First-principles data

| compound | space group | system | theory | calculated band gap [eV] | lab value |
|---|---|---|---|---|---|
| B2S3 | Cc | - | HSE06 | 3.02 | B2S3 (phase not stated): band gap 3.7 eV |
| InBi3O6 | Ia-3 | - | HSE06 | 3.39 | - |
| Nb2MnFeSi2 | Pmc21 | - | r2SCAN | 0.00 | - |
| Al3Zr2C4 | P6_3/mmc | - | r2SCAN | 0.00 | - |
| Be2CdMgS4 | C222_1 | - | HSE06 | 4.01 | - |
| zinc-blende CdSe | F-43m | - | an optimally tuned hybrid with spin-orbit coupling | 1.81 | band gap 1.7 eV (sphalerite, 300 K, direct) |
| HfZnN2 | P3m1 | - | HSEsol | 3.32 | - |
| beta-ZnP2 | P2_1/c | without spin polarization | r2SCAN | 0.97 | ZnP2 (beta, monoclinic, P21/c): band gap 1.6 eV (exciton optical spectroscopy) |
| AlBa2SbS5 | Pnma | - | DD-r²SCANH with spin-orbit coupling | 3.80 | band gap 2.57 eV (powder, 295 K, diffuse reflectance) |
| CaThAsO8P | I-4m2 | - | HSE06 | 6.36 | - |
| W2TaC | P4/nmm | - | r2SCAN | 0.00 | - |
| Sr4CsN8 | Fmmm | - | HSE06 | 0.00 | - |